rhombohedral PdZr<sub>8</sub>P<sub>4</sub>Se<sub>8</sub> (R3m, No. 160)
functional: DFT (r2SCAN)
average volume per atom: 22.2 Å^3/atom

orthorhombic Ca<sub>3</sub>O(CO<sub>4</sub>) (Pnma, No. 62)
functional: DFT (r2SCAN)
average volume per atom: 11.2 Å^3/atom

monoclinic BaTi<sub>3</sub>O<sub>7</sub> (P2<sub>1</sub>/m, No. 11)
functional: DFT (r2SCAN)
average volume per atom: 12.6 Å^3/atom

stannite Cu2HgGeTe4 (I-42m)
functional: r²SCAN+rVV10
average volume per atom: 28.2 Å^3/atom

tetragonal ZnBeS<sub>2</sub> (I-42d, No. 122)
functional: hybrid DFT (HSE06)
average volume per atom: 16.9 Å^3/atom

triclinic TlIn<sub>7</sub>Te<sub>8</sub>Se<sub>4</sub> (P1, No. 1)
functional: r²SCAN+rVV10
average volume per atom: 34.0 Å^3/atom

A15 Mo3Sn (Pm-3n)
functional: DFT (r2SCAN)
average volume per atom: 16.5 Å^3/atom

cubic Sc<sub>3</sub>HfC<sub>3</sub> (Pm-3m, No. 221)
functional: r²SCAN+rVV10
average volume per atom: 14.2 Å^3/atom

SiAsS (P2221)
functional: HSE06+D3
average volume per atom: 21.5 Å^3/atom

orthorhombic Ti<sub>3</sub>Ta<sub>18</sub>Nb<sub>3</sub>Hg<sub>5</sub>Cd (Cmm2, No. 35)
functional: DFT (r2SCAN)
average volume per atom: 18.5 Å^3/atom

rhombohedral Ca<sub>4</sub>Fe<sub>14</sub>O<sub>25</sub> (R32, No. 155)
functional: r²SCAN+U
average volume per atom: 11.5 Å^3/atom

rhombohedral Ho<sub>6</sub>Ni<sub>13</sub>Si<sub>3</sub> (R-3m, No. 166)
functional: DFT (r2SCAN)
average volume per atom: 14.8 Å^3/atom

orthorhombic NaCa<sub>2</sub>SmS<sub>4</sub> (Cmmm, No. 65)
functional: DFT (r2SCAN)
average volume per atom: 23.3 Å^3/atom

tetragonal Mn<sub>9</sub>Ag<sub>2</sub>Al<sub>5</sub> (P4/mmm, No. 123)
functional: DFT (r2SCAN)
average volume per atom: 14.7 Å^3/atom

monoclinic K<sub>2</sub>Sc<sub>6</sub>Se<sub>6</sub>S<sub>3</sub> (P2/m, No. 10)
functional: DFT (r2SCAN)
average volume per atom: 23.0 Å^3/atom

monoclinic Ti<sub>12</sub>Os<sub>18</sub>Ge<sub>6</sub>H (C2/m, No. 12), non-spin-polarized
functional: DFT (r2SCAN)
average volume per atom: 14.0 Å^3/atom

tetragonal Ba<sub>4</sub>FeMo<sub>3</sub>O<sub>16</sub> (P-4, No. 81)
functional: r²SCAN+U
average volume per atom: 16.5 Å^3/atom

orthorhombic TaSn<sub>2</sub> (Fddd, No. 70)
functional: DFT (PBEsol)
average volume per atom: 21.9 Å^3/atom
lab value: volume = 22.04 Å³/atom (diffraction)

BiNbO4 (Pnna)
functional: DFT (PBEsol)
average volume per atom: 13.8 Å^3/atom
lab value: volume = 13.83 Å³/atom (diffraction)

delafossite LaCuO<sub>2</sub> (R-3m, No. 166)
functional: optB86b-vdW
average volume per atom: 18.0 Å^3/atom
lab value: volume = 18.10 Å³/atom (diffraction)

tetragonal AgIn<sub>5</sub>Te<sub>4</sub>Se<sub>4</sub> (P-42m, No. 111)
functional: r²SCAN+rVV10
average volume per atom: 31.6 Å^3/atom

hexagonal Zr<sub>3</sub>CN<sub>2</sub> (P6<sub>3</sub>/mmc, No. 194)
functional: DFT (r2SCAN)
average volume per atom: 12.4 Å^3/atom

tetragonal ordered BeGe<sub>0.5</sub>Si<sub>0.5</sub>N<sub>2</sub> (I-4, No. 82)
functional: DFT (r2SCAN)
average volume per atom: 8.8 Å^3/atom

orthorhombic BiO<sub>2</sub> (Pna2<sub>1</sub>, No. 33)
functional: DFT (r2SCAN)
average volume per atom: 14.8 Å^3/atom
lab value: BiO2 (P21/m): volume = 23.80 Å³/atom (298 K, diffraction)

fcc Pb
functional: DFT (r2SCAN)
average volume per atom: 31.2 Å^3/atom
lab value: volume = 30.32 Å³/atom (diffraction)

rhombohedral ordered ScTe<sub>0.5</sub>Se<sub>0.5</sub> (R3m, No. 160)
functional: DFT (r2SCAN)
average volume per atom: 22.7 Å^3/atom

hexagonal LiSr<sub>2</sub>BiTe (P6<sub>3</sub>/mmc, No. 194)
functional: r²SCAN+rVV10
average volume per atom: 32.4 Å^3/atom

Zn3Al6SiP4Se8 (I-4)
functional: DFT (r2SCAN)
average volume per atom: 22.4 Å^3/atom

orthorhombic Fe<sub>6</sub>AlGe (Pmmn, No. 59)
functional: DFT (r2SCAN)
average volume per atom: 12.1 Å^3/atom

SrMgZn3Se5 (P213)
functional: r²SCAN+rVV10
average volume per atom: 24.5 Å^3/atom

orthorhombic LuFeCo (Imma, No. 74)
functional: DFT (r2SCAN)
average volume per atom: 15.2 Å^3/atom

tetragonal Nb<sub>3</sub>Ge (P4<sub>2</sub>/n, No. 86)
functional: DFT (r2SCAN)
average volume per atom: 17.5 Å^3/atom
lab value: Nb3Ge (Pm-3n): volume = 17.25 Å³/atom (diffraction)